crystal & symmetry & system & method & result & measured \\
\hline
rhombohedral magnesium peroxide (MgO$_{2}$) & R-3m, No. 166 & Sc incorporated on the Mg sublattice, 1-in-8 replacement & PBEsol & unit-cell parameter a 3.184 Å; c-axis length 10.59 Å; average bond length at the dopant site (6 nearest neighbors) 2.102 Å; change in cell volume per atom 2.830 % & - \\
Pd7Se2 & P21/c & - & PBEsol & unit-cell parameter a 5.529 Å; b 5.346 Å; c-axis length 9.355 Å; mass per unit volume 10.87 g cm⁻³; mean nearest-neighbour distance 2.456 Å; conventional unit cell angle β 93.68 ° & a = 5.495, b = 5.37, c = 9.441 Å (diffraction, on the paper's own axes) \\